DFT results

Crystal	Space group	Theory	Calculated energy gap [eV]	observed
KSrSbF6	P3, No. 143	HSE06	6.22	-
cesium strontium bromide	P4/mbm, No. 127	HSE06	5.53	-
BaAgInP2	I-4m2	HSE06	0.72	-
Cu2SiSe3	Cc, No. 9	HSE06	1.51	-
BaMg3TiN4	Cm, No. 8	HSE06	3.33	-
CaH2B2O5	I-42m, No. 121	HSE06	6.72	-
half-Heusler ScPtSb	-	HSE06	0.94	-
bismuth monobromide	C2/m, No. 12	vdW-DF-cx	0.58	-
LiRhSnO4	Imma	HSE06	3.40	-
BaAg2Ge2	I4/mmm, No. 139	r2SCAN+rVV10	0.00	-
LaYO2I2	Pmma, No. 51	DD-r2SCANH with spin-orbit coupling	4.95	-
Tl4PbTe3	I4/mcm, No. 140	HSE06	0.37	band gap = 0.19 eV (tetragonal, single crystal, ellipsometry / UV-vis diffuse reflectance)